Calculated properties

Compound; Symmetry; Case; Theory; Remark; Result; lab value
Y4CaSrO8; Amm2; -; HSE06+BSE; -; refractive index at 589 nm with excitons 2.046; -
TiTaHf2O8; C222; -; PBEsol+DMFT; -; calculated band gap 0.80 eV; -
corundum-type indium sulfide; -; +1.5% uniaxial deformation along [0001]; r²SCAN; -; volume 22.5 Å³/atom; unstrained In2S3 (R-3c): volume 21.83 Å³/atom (diffraction)
GaTa2C; R-3m; -; HSE; -; volume 14.4 Å³/atom; -
ilmenite-type zinc metastannate; R-3; -; BLYP; -; energy of formation -1.46 eV/atom; -
Sb2Au2Sn; P3m1; -; HSE; -; density of states within about 0.2 eV of the Fermi level 0.394 states/eV per atom; -
AgRh7; R-3m; -; r²SCAN; -; energy of formation 0.06 eV/atom; -
BaGeAs2O8; C2/m; -; SevenNet-l3i5 (machine-learned potential); -; energy of formation -1.69 eV/atom; -
Be4KAs3; P4/mmm; -; HSE; -; calculated smallest direct gap 1.529 eV; -
theta-alumina; C2/m; +2.4% uniaxial deformation along [100]; MACE-MPA-0 (machine-learned potential); -; "energy relative to the unstrained cell 3.276 meV/atom; uniaxial stress, positive in tension 4.559 GPa"; -
Rh2NiAl4; R-3m; -4.5% biaxial strain in the (0001) plane; TM; -; density of states within about 0.2 eV of the Fermi level 0.264 states/eV per atom; -
A15 PtNb3; Pm-3n; biaxial ε_∥ = -1%, (110) plane; vdW-DF3-opt2; -; calculated band gap 0.00 eV; unstrained PtNb3 (A15, Pm-3n): band gap 0 eV (a metal, no gap)
Al2CoPt2FeMn2; P-4m2; -; GGA-PBEsol; -; "density 10.85 g/cm³; mean distance to the nearest neighbour 2.549 Å; lattice constant a 4.170 Å; lattice constant c 5.884 Å; mean distance from the Pt site to its 8 nearest neighbours 2.552 Å"; -
V2SiGe; Pmc2_1; -; r²SCAN; doubtful; energy of formation -0.27 eV/atom; -
Tl2FeF5; P4/mmm; -; mBEEF; -; largest spin moment on one atom 4.233 μB; -
VSi; Fm-3m; -; OFR2; -; energy of formation 0.03 eV/atom; -